NiAl7 (I4/mmm), +1.2% biaxial strain in the (001) plane / PBEsol / lattice parameter a 3.968 Å / c 15.49 Å / density 3.371 g cm⁻³ / average distance from each atom to its closest neighbor 2.708 Å / shortest Ni nearest-neighbour distance 2.675 Å / maximum first-shell Ni–neighbour separation r$_{max}$ 2.806 Å
Hf-Ti compound Hf$_2$Ti$_7$ (Amm2, No. 38), +1% axial strain in the [100] direction / PET-OMat-S (machine-learned potential) / strain energy per atom 1.200 meV per atom / axial stress under uniaxial loading (tensile positive) 2.071 GPa
MnP-type IrSi (Pnma, No. 62) / revTPSS / mean density of states in a window of roughly ±0.4 eV centred on E$_F$ 0.351 states/eV per atom
MgSnO$_2$ (magnesium tin oxide) (Pm, No. 6) / HSE06@PBE / theoretical E$_{gap}$ 2.21 eV
ZrTi$_2$N$_3$ (zirconium titanium nitride) (P$\bar{3}$m1, No. 164), 17% unlike-species pairs, P3m1 ordering / optB86b-vdW (remark: doubtful: it includes the strain energy of another functional's geometry) / E$_f$ -1.93 eV per atom
ordered Zr$_{0.5}$Ti$_{0.5}$VN$_2$ (P2/m, No. 10), (001) in-plane biaxial strain of -1.2% / r2SCAN (remark: doubtful) / mean density of states in a window of roughly ±0.2 eV centred on E$_F$ 0.505 states/eV per atom / strain energy per atom 4.852 meV per atom / mean biaxial stress (tension positive) -6.504 GPa
Fe-Co-Ni compound Fe$_4$Co$_3$Ni (Cmmm, No. 65), -1.5% axial strain in the [010] direction / SevenNet-0 (machine-learned potential) (remark: doubtful: it relaxed to a cell whose proportions differ from the given one's by over 8%) / axial stress under uniaxial loading (tensile positive) 0.353 GPa
MoReS$_3$Se (P3m1, No. 156) / HSE06 / theoretical E$_{gap}$ 0.00 eV
LaFeSi (lanthanum iron silicide) (P4/nmm, No. 129), -3% axial strain in the [001] direction / PBEsol / mean transverse normal strain 0.474 %
ordered In$_{0.2}$Ga$_{0.2}$Al$_{0.6}$As (R3m, No. 160) / PBEsol+D3(BJ) / directionally averaged hole effective mass (harmonic mean) 0.135 m₀
ordered ZnS$_{0.5}$Se$_{0.5}$ (R3m, No. 160) / PBEsol+D3(BJ) / energy per atom referenced to the P3m1 structure -1.88 meV per atom
4H-SiC (P63mc), -4.5% biaxial strain in the (0001) plane / PBE / theoretical smallest direct gap 3.124 eV; vs experiment: unstrained SiC (cubic, F-43m): smallest direct gap 6.0 eV (300 K)
Sr$_3$ZrTi$_2$O$_9$ (strontium zirconium titanium oxide) (P$\bar{3}$m1, No. 164), (11$\bar{2}$0) in-plane biaxial strain of -0.75% / PBEsol / directionally averaged hole effective mass (harmonic mean) 1.193 m₀ / strain energy per atom 1.683 meV per atom / mean biaxial stress (tension positive) -2.632 GPa
NaY$_2$FeO$_6$ (sodium yttrium iron oxide) (R$\bar{3}$, No. 148), +3% axial strain in the [0001] direction / PBEsol+U / directionally averaged hole effective mass (harmonic mean) 3.148 m₀ / maximum local spin moment 3.083 μ_B
YGaN$_2$ (yttrium gallium nitride) (R$\bar{3}$m, No. 166) / PET-MAD-S 1.6 (machine-learned potential) / frequency of the lowest Γ-point optical mode (negative values denote imaginary frequencies) 95.43 cm⁻¹
hexagonal LiO, -0.5% axial strain in the [11$\bar{2}$0] direction / PET-MAD-S 1.6 (machine-learned potential) / volume 7.9 Å³ per atom; vs experiment: unstrained LiO (P63/mmc): volume 8.37 Å³/atom (diffraction)
ordered In$_{0.5}$Al$_{0.5}$YN$_2$ (P3m1, No. 156) / GW (G₀W₀@PBE) / theoretical smallest direct gap 1.837 eV
ordered Mg$_{0.2}$Zn$_{0.8}$S (R3m, No. 160), (0001) in-plane biaxial strain of +1.5% / PBEsol / volume 20.3 Å³ per atom
I$_4$SSe (Cmmm, No. 65), external pressure of 0.5 GPa / TPSS / theoretical E$_{gap}$ 0.73 eV
ordered Ga$_{0.5}$Al$_{1.5}$O$_3$ (R$\bar{3}$, No. 148), 12% unlike-species pairs, R$\bar{3}$ ordering / PBE0 / theoretical E$_{gap}$ 7.48 eV; vs experiment: Ga0.5Al1.5O3 (alloy, R-3c): band gap 7.88 eV (film, XPS energy-loss onset)
ordered In$_{0.5}$Al$_{0.5}$As$_{0.25}$Sb$_{0.75}$ (Pmm2, No. 25), (100) in-plane biaxial strain of +1.6% / r2SCAN / frequency of the lowest Γ-point optical mode (negative values denote imaginary frequencies) 43.45 cm⁻¹
Pd-Ni compound PdNi (Pmmn, No. 59), alternating spin-up and spin-down (010) planes / r2SCAN / magnetic moment per atom 0.00 μ_B/atom
AlBP$_2$ (P$\bar{6}$m2, No. 187) / PBE+D3(BJ) / volume 15.4 Å³ per atom
Sb$_2$Se$_2$Te, 2D sheet, biaxial in-plane strain ε = +1.6% / LDA (remark: doubtful) / IP 5.70 eV
ZrPtGe$_2$ (zirconium platinum germanide) (Pmn2$_1$, No. 31), (010) in-plane biaxial strain of +1.2% / PBEsol / maximum first-shell Zr–neighbour separation r$_{max}$ 3.193 Å / out-of-plane strain normal to (010) -1.506 %
HfO2 (P42/nmc), +0.8% uniaxial strain along [100] / PBEsol (remark: without LO-TO splitting) / highest-frequency Γ mode without LO–TO splitting 662 cm⁻¹; vs experiment: unstrained HfO2 (P21/c): highest zone-centre phonon 773 cm⁻¹ (Raman scattering)
BiRuSc$_2$O$_6$ (bismuth ruthenium scandium oxide) (R3, No. 146) / SevenNet-l3i5 (machine-learned potential) / frequency of the lowest Γ-point optical mode (negative values denote imaginary frequencies) 95.64 cm⁻¹
ordered Hf$_{0.4}$Zr$_{0.6}$O$_2$ (I4/mmm, No. 139) / r2SCAN (remark: doubtful: it includes the strain energy of another functional's geometry) / E$_f$ -3.79 eV per atom
CdMnTe$_2$ (cadmium manganese telluride) (P$\bar{3}$m1, No. 164) / WC / mean density of states in a window of roughly ±0.2 eV centred on E$_F$ 0.450 states/eV per atom / average band velocity magnitude at E$_F$ 3.870 10⁵ m/s / near-E$_F$ spin polarization -7.33 % / maximum local spin moment 3.970 μ_B
CNNb$_2$ (R$\bar{3}$m, No. 166), -0.8% axial strain in the [0001] direction / PBE (remark: without LO-TO splitting) / highest-frequency Γ mode without LO–TO splitting 672 cm⁻¹
MoPt2-type CrNi2 (Immm) / PBE / mean density of states in a window of roughly ±0.2 eV centred on E$_F$ 0.937 states/eV per atom / average band velocity magnitude at E$_F$ 2.831 10⁵ m/s
Pb2SnNb3O9 (P-3m1), +2% uniaxial strain along [11-20], other dimensions held / PBEsol / mean density of states in a window of roughly ±0.4 eV centred on E$_F$ 0.362 states/eV per atom / strain energy per atom 3.907 meV per atom / axial stress under uniaxial loading (tensile positive) 4.769 GPa